{"formula": "chromium tetraboride (CrB4)", "sg": "Immm, #71", "xc": "PBEsol+DMFT", "largest lasting magnetic moment of any d shell in the paramagnetic regime [Bohr magnetons]": 0.011, "largest instantaneous d-shell magnetic moment [Bohr magnetons]": 1.780, "mass enhancement m*/m": 1.110}
{"formula": "TiZrSi", "sg": "P4/nmm, #129", "xc": "r²SCAN", "intrinsic resistivity at 300 K [uOhm cm]": 39.2}
{"formula": "aluminium nitride (AlN)", "sg": "Fm-3m, #225", "case": "+0.5% biaxial strain in the (001) plane", "xc": "WC", "volume per atom [Å3/atom]": 8.4, "lab value": "unstrained AlN (P63mc): volume = 10.43 Å³/atom (diffraction)"}
{"formula": "Al4Cu5Ta", "sg": "P4/mmm, #123", "xc": "HSE06", "E_f [eV atom⁻¹]": -0.15}
{"formula": "YZnIn5", "sg": "P4/mmm", "xc": "r²SCAN", "ab-plane electron-phonon resistivity at 300 K [uOhm cm]": 21.98, "phonon-induced electrical resistivity in the c direction at 300 K [uOhm cm]": 22.09, "electron-phonon coupling parameter": 0.675, "conduction-electron mean free path at 300 K [nm]": 6.734}
{"formula": "AlIn6As6Sb", "sg": "R3m, #160", "xc": "PET-MAD-S 1.6 (machine-learned potential)", "VRH shear modulus G [GPa]": 23.95, "polycrystalline Young's modulus (Hill) [GPa]": 62.70, "elastic stiffness constant C11 [GPa]": 90.52, "elastic stiffness constant C12 [GPa]": 38.08, "elastic stiffness constant C13 [GPa]": 33.35, "elastic stiffness constant C33 [GPa]": 101.9}
{"formula": "Au2Rb2SeS", "sg": "Amm2, #38", "xc": "optB88-vdW", "volume per atom [Å3/atom]": 31.4}
{"formula": "NbMo3S4Se2Te2", "sg": "P3m1", "xc": "rVV10", "E_f [eV atom⁻¹]": -0.70}
{"formula": "In2Ir2Sr", "sg": "I4/mmm, #139", "xc": "r²SCAN", "elastic stiffness constant C33 [GPa]": 174.7, "elastic stiffness constant C44 [GPa]": 36.51, "VRH Poisson's ratio": 0.359, "longitudinal wave speed c_L in a polycrystal [km/s]": 3.837, "speed of sound (shear waves, polycrystal) [km/s]": 1.799, "θ_D from the mean sound velocity [K]": 213.4}
{"formula": "Rh2Ta", "sg": "Cmmm, #65", "xc": "PET-OMAD-S (machine-learned potential)", "volume per atom [Å3/atom]": 14.7}
{"formula": "Pd2PtMg", "sg": "P4/mmm, #123", "xc": "rSCAN", "calculated E_g [eV]": 0.00}
{"formula": "Fe3SnAl2", "sg": "P4/mmm", "case": "on the lattice of Fe3GaAl2", "xc": "r²SCAN", "remark": "doubtful: it relaxed to a cell whose proportions differ from the given one's by over 8%", "calculated E_g [eV]": 0.00}
{"formula": "Hg2Cu4SiGeS8", "sg": "Pm, #6", "case": "-0.5% uniaxial strain along [100]", "xc": "CHGNet 0.3.0 (machine-learned potential)", "remark": "without LO-TO splitting", "highest-frequency Γ mode without LO–TO splitting [cm^-1]": 359}
{"formula": "D022 NbAl3", "sg": "I4/mmm", "case": "-1.5% uniaxial strain along [100]", "xc": "HSE06", "volume per atom [Å3/atom]": 15.6}
{"formula": "KCdSbBr5Cl", "sg": "P1", "xc": "r²SCAN", "crystal density [g/cm3]": 3.733, "mean nearest-neighbour distance [Å]": 2.782, "unit-cell parameter a [Å]": 7.106, "b lattice parameter [Å]": 7.118, "c-axis length [Å]": 7.127, "mean interatomic distance between chlorine and its 2 nearest neighbouring atoms [Å]": 2.670}
{"formula": "Zn2Pb3S2Se3", "sg": "R3m, #160", "xc": "r²SCAN", "E_f [eV atom⁻¹]": -0.60}
{"formula": "Al5N2P3", "sg": "R3m, #160", "xc": "HSEsol", "calculated E_g [eV]": 0.54}
{"formula": "In5P2As2Sb", "sg": "Cm, #8", "case": "+0.8% uniaxial strain along [100]", "xc": "GFN1-xTB (tight binding)", "volume per atom [Å3/atom]": 28.5}
{"formula": "NbLiCu4", "sg": "F-43m", "xc": "r²SCAN", "volume per atom [Å3/atom]": 13.1}
{"formula": "AlMnSi", "sg": "I4/mmm, #139", "xc": "RPA@r²SCAN", "E_f [eV atom⁻¹]": -0.23}
{"formula": "Ta2V3", "sg": "Fmmm", "xc": "r²SCAN", "remark": "without LO-TO splitting", "highest-frequency Γ mode without LO–TO splitting [cm^-1]": 250}
{"formula": "InBP2", "sg": "Pmc21", "xc": "PET-OMAD-S (machine-learned potential)", "compression modulus [GPa]": 100}
{"formula": "ordered Si0.5Ge0.125Sn0.375", "sg": "P2, #3", "case": "+2.4% uniaxial strain along [001], other dimensions held", "xc": "r²SCAN", "electronic density of states near the Fermi level (within about 0.2 eV) [states/eV per atom]": 0.016, "E(ε) − E(0) [meV/atom]": 4.953, "axial stress under uniaxial loading (tensile positive) [GPa]": 2.560}
{"formula": "Pt2YCa", "sg": "Amm2, #38", "xc": "r²SCAN", "electron-phonon coupling parameter": 0.200, "conduction-electron mean free path at 300 K [nm]": 13.98}